{"compound": "ordered Mg0.5Zn0.5O", "space_group": "No. 65", "system": "biaxial ε_∥ = -1.6%, (001) plane", "method": "r2SCAN meta-GGA", "average volume per atom [Å³ per atom]": 12.1}
{"compound": "cubic perovskite PbCsI3", "method": "PET-OMat-S (machine-learned potential)", "average volume per atom [Å³ per atom]": 52.3, "measured": "PbCsI3 (Pnma): volume = 47.46 Å³/atom (295 K, diffraction)"}
{"compound": "CaSrZrSnO6", "space_group": "F-43m", "method": "r2SCAN meta-GGA", "average volume per atom [Å³ per atom]": 13.6}
{"compound": "ordered MoSe1.5Te0.5", "space_group": "No. 44", "system": "biaxial ε_∥ = -0.75%, (010) plane", "method": "PBE+D3(BJ)", "average volume per atom [Å³ per atom]": 20.6}